First-principles data

- GaAl2P3 in Immm: PET-OMAD-S (machine-learned potential) (remark: without LO-TO splitting) maximum zone-center phonon frequency (no LO-TO splitting) 311 1/cm
- GaAl₂N₃ in I4/mmm, No. 139: rSCAN computed Eg 3.21 eV; vs measured: GaAl2N3 (alloy, P63mc): band gap 4.87 eV (film, optical transmittance and reflectance)
- In₂SrF₄ in I4/mmm, No. 139: r2SCAN+rVV10 elastic stiffness constant C33 44.92 GPa, elastic stiffness constant C44 23.46 GPa, VRH Poisson's ratio 0.245
- Sn₂SiC in P3m1, No. 156, +2% uniaxial strain along [0001], other dimensions held: r²SCAN mean nearest-neighbor separation 2.331 angstrom, min. C–1NN distance 2.236 angstrom, maximum first-shell C–neighbour separation r_max 2.341 angstrom
- Pd₇Tl in I4/mmm, No. 139: GGA-PBEsol ΔHf -0.10 eV per atom
- MgCd3Te4 in P3m1: MACE-MPA-0 (machine-learned potential) volume per atom 36.3 Å³/atom
- Ag2HgGeS2Te2 in C2, -1.5% uniaxial strain along [010]: GGA-PBEsol (remark: without LO-TO splitting) maximum zone-center phonon frequency (no LO-TO splitting) 347 1/cm
- Zr2Zn3In in Pmm2: r2SCAN+SOC ΔHf -0.36 eV per atom
- ordered W₀.₈Mo₀.₂ in Fmmm, No. 69, +0.8% uniaxial strain along [010]: EAM (force field) E_strained − E_unstrained 1.222 meV per atom, applied uniaxial stress (σ > 0 for tension) 3.095 GPa
- Cs₃VO₄ in Imm2, No. 44: GGA-PBEsol (remark: doubtful) directional harmonic mean hole mass ⟨1/mh*⟩⁻¹ 3.974 m0
- Sc₆SbAs₂Se₃ in C2/m, No. 12: r2SCAN+SOC volume per atom 21.2 Å³/atom
- Ag₂ZnSiS₂Te₂ in C2, No. 5: TM average electron effective mass 0.17 m0
- In₃AlP₃As in Amm2, No. 38: GGA-PBEsol (remark: without LO-TO splitting) maximum zone-center phonon frequency (no LO-TO splitting) 397 1/cm
- ScIn₂AuO₆ in P1̄, No. 2: r²SCAN (remark: without LO-TO splitting) maximum zone-center phonon frequency (no LO-TO splitting) 658 1/cm
- Na₂TiTeO₆ in R3, No. 146, -2.4% biaxial strain in the (0001) plane: GGA-PBEsol lowest zone-centre optic mode frequency (negative when imaginary) 156.9 1/cm
- NbRuCo₂ in P4/mmm, No. 123: r²SCAN (remark: without LO-TO splitting) maximum zone-center phonon frequency (no LO-TO splitting) 236 1/cm